First-principles data

r2SCAN+U predicts that MnO2 (Pbcn) has a max. atomic moment of 2.51 μB, a spontaneous magnetization of 0.00 T and a min(E_non-FM) − E_FM of -12.7 meV per magnetic atom. In experiments on MnO2 (P42/mnm), the ordered moment is 2.34 μB (for Mn).